Simulation summary

formula, symmetry, case, experiment, functional, result
AcCs3Cl6, No. 14, -, -, GGA-PBE, density 3.21 g/cm³; energy above competing phases 10 meV/atom; cohesive energy 3.69 eV/atom
Pa2Pb2Ba2O11, No. 65, -, -, HSE, band gap by HSE06 1.35 eV
Mn4Si3C, No. 215, -, -, r²SCAN, largest atomic moment 2.68 μB; magnetisation 0.95 T; size of the spin polarisation at Fermi level 5 %; lead of parallel spins over the best other order 65.3 meV per magnetic atom
Ag2MnGeS4, I-4, -, -, r²SCAN, volume 22.1 Å³ per atom
K2LiP, P63/mmc, -, -, HSE, calculated band gap 1.35 eV
Cu3CsO2, No. 194, -, Cu3CsO2 (P-3m1): volume = 21.65 Å³/atom (diffraction), r²SCAN, volume 21.4 Å³ per atom
MgNiF5, P-1, -, -, r2SCAN+U, net magnetic moment 0.14 μB per atom
L12 Co3Ta, No. 221, -, "density = 12.25 g/cm³ (α, Cu3Au type, X-ray density, metastable phase, X-ray diffraction)", r²SCAN, density 12.54 g/cm³; states at Fermi level 0.67 per eV per atom
AuCuI2, No. 12, -, -, r2SCAN+rVV10, volume 30.4 Å³ per atom
SnHgNa2Te4, No. 121, -, -, HSE, calculated band gap 0.83 eV
HfVGe, I4/mmm, -, -, r²SCAN, bulk modulus 165 GPa
RbNa2BO3, Pmmn, -, -, r2SCAN+rVV10, calculated band gap 3.34 eV
CrBO3, No. 167, -, -, r2SCAN+U, bulk modulus 214 GPa
NiCuF4, No. 65, -, -, r2SCAN+U, net magnetic moment 0.00 μB per atom
Ca3Cu2O4Cl2, I4/mmm, -, -, r2SCAN+rVV10, net magnetic moment 0.00 μB per atom
Cu3KS2, No. 12, -, volume = 18.23 Å³/atom (diffraction), GGA-PBE, volume 18.3 Å³ per atom
Au4CuTlS3, No. 9, -, -, r2SCAN+rVV10, density 10.06 g/cm³; cohesive energy 3.59 eV/atom
PtNiTe3, No. 166, -, -, r2SCAN+rVV10, net magnetic moment 0.00 μB per atom
TiCs2I4Cl2, No. 139, -, -, HSE, calculated band gap 1.69 eV
MnTl2O4, No. 12, -, -, r2SCAN+rVV10, volume 16.3 Å³ per atom
Mg, I4/mmm, compare: elements, Mg (P63/mmc): volume = 23.24 Å³/atom (diffraction), DFT-LDA, volume in LDA 21.61 Å³ per atom; formation energy in LDA 0.030 eV per atom
K2Ge2O5, P1, -, -, r²SCAN, calculated least direct gap 3.89 eV
RuFe2Si2, No. 12, -, -, GGA-PBE, density 7.73 g/cm³; energy above competing phases 72 meV/atom; cohesive energy 5.55 eV/atom; states at Fermi level 0.30 per eV per atom
Rb2TiBr4F2, I4/mmm, -, -, r2SCAN+rVV10, net magnetic moment 0.00 μB per atom
GeIrS, No. 14, -, -, HSE, calculated band gap 0.73 eV
WLi6KO6, No. 166, -, -, r²SCAN, calculated least direct gap 0.61 eV
P14S6, No. 1, -, -, r2SCAN+D4, formation energy -0.08 eV per atom
CoTaZrB6, No. 51, -, -, r²SCAN, volume 8.9 Å³ per atom
MnO2H, No. 1, -, "MnO2H (manganite, P21/c): density = 4.3 g/cm³ (specific gravity)", PBE+U, density 3.71 g/cm³
ZnB2Se4, No. 82, -, -, r2SCANh, calculated least direct gap 3.30 eV; density 5.13 g/cm³; energy above competing phases 56 meV/atom
V2NiS4, No. 227, -, -, r²SCAN, net magnetic moment 0.29 μB per atom
MgBaO2, No. 152, -, -, HSE, calculated least direct gap 4.87 eV